Ru$_{3}$Ir (space group Pmm2)
functional: DFT (r2SCAN)
crystallographic density D$_{x}$: 15.06 g/cm^3
mean nearest-neighbor separation: 2.652 Å
unit cell dimension a: 2.710 Å
cell parameter along the b axis: 4.287 Å
c lattice constant: 4.702 Å
shortest Ru–X distance (X any atom): 2.649 Å

InAl$_{2}$N$_{3}$ (space group I$\bar{4}$m2), +3% uniaxial strain along [110]
functional: DFT (r2SCAN)
remark: without LO-TO splitting
maximum zone-center phonon frequency (no LO-TO splitting): 723 cm-1

Hf$_{2}$Sn$_{3}$S$_{4}$Se$_{6}$ (space group P3m1)
functional: r²SCAN+D3(BJ)
hole effective mass m$_{h}$* harmonically averaged over directions: 0.296 mₑ

Ba2LaNbO6 (space group I4/m), -1.6% uniaxial strain along [100]
functional: PET-OMAD-S (machine-learned potential)
mean atomic volume: 16 Å3/atom
measured: unstrained Ba2LaNbO6 (C2/m): volume = 16.10 Å³/atom (diffraction)

TlNbO$_{4}$ (space group Pnc2)
functional: DFT (r2SCAN)
frequency of the lowest Γ-point optical mode (negative values denote imaginary frequencies): 88.37 cm-1
average electronic part of the relative permittivity: 5.766
isotropically averaged refractive index n(λ → ∞): 2.401

AuAgO$_{2}$ (space group Pmna)
functional: rev-vdW-DF2+U
mean atomic volume: 15 Å3/atom

Li$_{5}$BiF$_{8}$ (space group C2/m)
functional: DFT (r2SCAN)
remark: without LO-TO splitting
maximum zone-center phonon frequency (no LO-TO splitting): 519 cm-1

Pd3CuZn2 (space group P4/mmm)
functional: hybrid DFT (HSE06)
mean atomic volume: 14 Å3/atom

C54 TiGe2 (space group Fddd)
functional: hybrid DFT (HSE06)
frequency of the lowest Γ-point optical mode (negative values denote imaginary frequencies): 96.04 cm-1

K$_{4}$Na$_{3}$AgO$_{4}$ (space group I$\bar{4}$2m)
functional: hybrid DFT (HSE06)
theoretical electronic band gap: 2.8 eV

NaK$_{2}$I$_{3}$ (space group P$\bar{3}$m1)
functional: vdW-DF
mean atomic volume: 43 Å3/atom

Cu$_{2}$Al$_{3}$ (space group P$\bar{3}$m1), +3.6% shear strain between [11-20] and [0001]
functional: DFT (r2SCAN)
D(E) averaged from about 0.2 eV below to about 0.2 eV above E$_{F}$: 0.222 states/eV per atom
strain energy per atom: 3.836 meV per atom
stress in shear: 2.141 GPa